With PBEsol on HSE06 bands + spin-orbit coupling, we obtain for Zr2N2O (space group I4/mmm) a μ_h in the basal plane at room temperature of 107.7 cm²/Vs, a c-axis μ_p at room temperature of 0.784 cm²/Vs, a 300 K average hole mobility in the plane of the applied strain of 107.7 cm²/Vs and a μ_h,⊥ (⊥ to strained plane, T = 300 K) of 0.784 cm²/Vs.

With PBEsol on HSE06 bands + spin-orbit coupling, we obtain for CdZnSSe (space group R3m) a μ_h in the basal plane at room temperature of 82.92 cm²/Vs, a c-axis μ_p at room temperature of 17.14 cm²/Vs, a hole mobility along the stress direction at room temperature of 17.14 cm²/Vs and a mean hole mobility transverse to the applied stress at room temperature of 82.92 cm²/Vs.

With PBEsol on HSE06 bands + spin-orbit coupling, we obtain for BeZnSe2 (space group P-4m2) (remark: doubtful) a μ_h in the basal plane at room temperature of 137.7 cm²/Vs, a c-axis μ_p at room temperature of 103.7 cm²/Vs, a hole mobility along the stress direction at room temperature of 103.7 cm²/Vs and a mean hole mobility transverse to the applied stress at room temperature of 137.7 cm²/Vs.

With PBEsol on HSE06 bands + spin-orbit coupling, we obtain for CdZnSe2 (space group R3m) (remark: doubtful) a μ_h in the basal plane at room temperature of 83.41 cm²/Vs, a c-axis μ_p at room temperature of 30.07 cm²/Vs, a 300 K average hole mobility in the plane of the applied strain of 83.41 cm²/Vs and a μ_h,⊥ (⊥ to strained plane, T = 300 K) of 30.07 cm²/Vs.

With PBEsol on HSE06 bands + spin-orbit coupling, we obtain for InGaAl2N4 (space group P-42m) a μ_h in the basal plane at room temperature of 48.98 cm²/Vs, a c-axis μ_p at room temperature of 43.80 cm²/Vs, a 300 K average hole mobility in the plane of the applied strain of 48.98 cm²/Vs and a μ_h,⊥ (⊥ to strained plane, T = 300 K) of 43.80 cm²/Vs.

Calculations on rhombohedral aluminum carbide (space group R-3m) with PBEsol on HSE06 bands + spin-orbit coupling yield a μ_h in the basal plane at room temperature of 29.84 cm²/Vs, a c-axis μ_p at room temperature of 11.76 cm²/Vs, a 300 K average hole mobility in the plane of the applied strain of 20.80 cm²/Vs and a μ_h,⊥ (⊥ to strained plane, T = 300 K) of 29.84 cm²/Vs.

Calculations on ordered Sc0.5In0.5N (space group P-4m2) with PBEsol on HSE06 bands + spin-orbit coupling yield a μ_h in the basal plane at room temperature of 41.51 cm²/Vs, a c-axis μ_p at room temperature of 51.55 cm²/Vs, a hole mobility along the stress direction at room temperature of 51.55 cm²/Vs and a mean hole mobility transverse to the applied stress at room temperature of 41.51 cm²/Vs.

Calculations on 4H-silicon carbide with PBEsol on HSE06 bands + spin-orbit coupling yield a μ_h in the basal plane at room temperature of 127.8 cm²/Vs, a c-axis μ_p at room temperature of 123.5 cm²/Vs, a hole mobility along the stress direction at room temperature of 127.8 cm²/Vs and a mean hole mobility transverse to the applied stress at room temperature of 125.6 cm²/Vs. In the lab, SiC (P63mc) shows a hole mobility of 120 cm²/(V s) (4H, in the basal plane, 298 K), a hole mobility of 120 cm²/(V s) (4H, along c, 298 K) and a hole mobility of 115 cm²/(V s) (4H).

With PBEsol on HSE06 bands + spin-orbit coupling, we obtain for Si4C3Ge (space group I-42m) (remark: doubtful) a μ_h in the basal plane at room temperature of 224.9 cm²/Vs, a c-axis μ_p at room temperature of 149.3 cm²/Vs, a hole mobility along the stress direction at room temperature of 149.3 cm²/Vs and a mean hole mobility transverse to the applied stress at room temperature of 224.9 cm²/Vs.

With PBEsol on HSE06 bands + spin-orbit coupling, we obtain for trigonal selenium (space group P3121) a μ_h in the basal plane at room temperature of 29.08 cm²/Vs, a c-axis μ_p at room temperature of 89.19 cm²/Vs, a 300 K average hole mobility in the plane of the applied strain of 59.13 cm²/Vs and a μ_h,⊥ (⊥ to strained plane, T = 300 K) of 29.08 cm²/Vs. Experiment gives it a hole mobility of 5 cm²/(V s) (trigonal, approximate value), a hole mobility of 28 cm²/(V s) (single crystal, along c, 300 K, magnetoconductivity up to 30 kG) and a hole mobility of 5 cm²/(V s) (metallic).

Calculations on AlB2N3 (space group P3m1) with PBEsol on HSE06 bands + spin-orbit coupling yield a μ_h in the basal plane at room temperature of 56.47 cm²/Vs, a c-axis μ_p at room temperature of 9.211 cm²/Vs, a hole mobility along the stress direction at room temperature of 56.47 cm²/Vs and a mean hole mobility transverse to the applied stress at room temperature of 32.84 cm²/Vs.

With PBEsol on HSE06 bands + spin-orbit coupling, we obtain for indium monoxide (InO) (space group I4/mmm) a μ_h in the basal plane at room temperature of 8.329 cm²/Vs, a c-axis μ_p at room temperature of 234.3 cm²/Vs, a 300 K average hole mobility in the plane of the applied strain of 8.329 cm²/Vs and a μ_h,⊥ (⊥ to strained plane, T = 300 K) of 234.3 cm²/Vs.

With PBEsol on HSE06 bands + spin-orbit coupling, we obtain for ordered ZnSe0.5Te0.5 (space group P-4m2) (remark: doubtful) a μ_h in the basal plane at room temperature of 158.1 cm²/Vs, a c-axis μ_p at room temperature of 95.07 cm²/Vs, a hole mobility along the stress direction at room temperature of 95.07 cm²/Vs and a mean hole mobility transverse to the applied stress at room temperature of 158.1 cm²/Vs.

Calculations on AlBNP (space group P3m1) with PBEsol on HSE06 bands + spin-orbit coupling yield a μ_h in the basal plane at room temperature of 265.0 cm²/Vs, a c-axis μ_p at room temperature of 48.17 cm²/Vs, a 300 K average hole mobility in the plane of the applied strain of 265.0 cm²/Vs and a μ_h,⊥ (⊥ to strained plane, T = 300 K) of 48.17 cm²/Vs.

Calculations on InGaSSe (space group P3m1) with PBEsol on HSE06 bands + spin-orbit coupling yield a μ_h in the basal plane at room temperature of 25.54 cm²/Vs, a c-axis μ_p at room temperature of 175.4 cm²/Vs, a 300 K average hole mobility in the plane of the applied strain of 25.54 cm²/Vs and a μ_h,⊥ (⊥ to strained plane, T = 300 K) of 175.4 cm²/Vs.

Calculations on ordered In0.25Al0.75N (space group R3m) with PBEsol on HSE06 bands + spin-orbit coupling yield a μ_h in the basal plane at room temperature of 39.31 cm²/Vs, a c-axis μ_p at room temperature of 0.017 cm²/Vs, a 300 K average hole mobility in the plane of the applied strain of 39.31 cm²/Vs and a μ_h,⊥ (⊥ to strained plane, T = 300 K) of 0.017 cm²/Vs.